Calculated properties

compound & space group & system & measured & theory & remark & cell volume per atom [A^3/atom] \\
\hline
hexagonal intermetallic Zr$_2$FeAl$_3$ & P6$_3$/mmc, #194 & - & - & hybrid DFT (HSE06) & not the ground state; doubtful & 17.3 \\
cubic intermetallic CrPt$_{12}$ & Im-3, #204 & - & - & SevenNet-l3i5 (machine-learned potential) & not the ground state & 15.9 \\
trigonal MoVSiC$_3$ & P3m1, #156 & - & - & DFT (r2SCAN) & - & 11.5 \\
monoclinic intermetallic Mo$_4$W$_5$ & C2/m, #12 & - & - & DFT (r2SCAN) & - & 15.9 \\
trigonal Sn$_3$Ge$_2$Si & P3m1, #156 & - & - & MACE-MPA-0 (machine-learned potential) & - & 28.7 \\
HfV3 & P4/nmm & - & - & SevenNet-l3i5 (machine-learned potential) & - & 15.7 \\
trigonal intermetallic Ni$_2$AuCuSn$_4$ & P-3m1, #164 & - & - & DFT (PBEsol) & - & 18.3 \\
Pd2UGe2 & I4/mmm, no. 139 & - & - & MACE-MPA-0 (machine-learned potential) & - & 18.4 \\
orthorhombic magnesium gallium telluride (MgGa$_2$Te$_4$) & Fmm2, #42 & - & - & revTPSS & - & 32.0 \\
orthorhombic tridymite (SiO$_2$) & C222$_1$, #20 & - & volume = 15.08 Å³/atom (diffraction) & hybrid DFT (HSE06) & - & 15.6 \\
tetragonal intermetallic Mo$_4$Ru$_2$NiAl$_9$ & P4mm, #99 & - & - & BEEF-vdW & - & 14.8 \\
orthorhombic strontium copper gallium germanide (Sr$_2$Cu$_2$GaGe$_3$) & Amm2, #38 & - & - & PET-OMAD-S (machine-learned potential) & - & 20.2 \\
Tl5HF4 & C2/m & - & - & DFT (r2SCAN) & - & 21.1 \\
orthorhombic intermetallic V$_2$CuZn & Ama2, #40 & - & - & DFT (PBEsol) & - & 12.9 \\
orthorhombic intermetallic NbWPtCu & Pmm2, #25 & - & - & r2SCAN+D3(BJ)-ATM & - & 15.0 \\
triclinic Ga$_3$AgAsPSe$_2$ & P1, #1 & - & - & PET-OMAD-S (machine-learned potential) & - & 22.8 \\
tetragonal intermetallic Sc$_2$Pd$_3$Ag & P4mm, #99 & +2% (001) biaxial strain & - & MACE-MPA-0 (machine-learned potential) & - & 18.1 \\
orthorhombic intermetallic Li$_7$Cu & Fmmm, #69 & - & - & hybrid DFT (HSE06) & - & 17.8 \\
trigonal ordered NbS$_{0.5}$Se$_{1.5}$ & P3m1, #156 & - & - & r2SCAN+rVV10 & - & 22.0 \\
D019 AlTi$_3$ & - & +1% (11-20) biaxial strain & unstrained AlTi3 (P63/mmc): volume = 16.72 Å³/atom (300 K, diffraction) & DFT (r2SCAN) & - & 16.8 \\
cubic aluminum telluride (AlTe) & Fm-3m, #225 & - & - & BEEF-vdW & - & 25.6 \\
chalcopyrite-type CuPN$_2$ & - & -2.4% [001] uniaxial strain & - & DFT (PBEsol) & - & 9.4 \\
tetragonal intermetallic Ti$_4$TaAl$_5$ & P4/mmm, #123 & - & - & DFT-LDA & - & 15.5 \\
monoclinic C$_{12}$H$_{24}$MnN$_6$O$_2$S$_4$ & P2$_1$/c, #14 & external pressure of 2 GPa & C12H24MnN6O2S4 (P21/c) at ambient pressure: volume = 10.80 Å³/atom (200 K, diffraction) & r2SCAN+D3(BJ) & - & 9.3 \\
cubic zirconium scandium sulfide (Zr$_3$ScS$_4$) & Pm-3m, #221 & - & - & DFT (r2SCAN) & - & 17.8 \\
tetragonal intermetallic Mn$_4$FePtNi$_4$ & P4mm, #99 & - & - & MACE-MPA-0 (machine-learned potential) & - & 12.7 \\
orthorhombic chromium carbide (Cr$_3$C$_2$) & Cmcm, #63 & -1.2% [010] uniaxial strain & unstrained Cr3C2 (Pnma): volume = 9.02 Å³/atom (diffraction) & HSE12 & - & 8.4 \\
YbNiIn2 & Cmcm & - & volume = 21.08 Å³/atom (diffraction) & MACE-MPA-0 (machine-learned potential) & - & 21.6 \\
monoclinic rubidium cobalt oxide (RbCo$_3$O$_6$) & C2/m, #12 & - & - & SevenNet-l3i5 (machine-learned potential) & - & 14.0 \\
hexagonal tungsten oxide (WO$_3$) & P6$_3$22, #182 & - & WO3 (P21/c): volume = 13.22 Å³/atom (diffraction) & DFT (r2SCAN) & - & 11.9 \\
orthorhombic lanthanum tantalum oxide (LaTaO$_4$) & Pbca, #61 & +2.4% (001) biaxial strain & unstrained LaTaO4 (Pbca): volume = 13.66 Å³/atom (diffraction) & DFT (PBEsol) & - & 14.0 \\
hexagonal GaTi$_4$C$_2$Se & P-6m2, #187 & - & - & MACE-MPA-0 (machine-learned potential) & - & 13.6 \\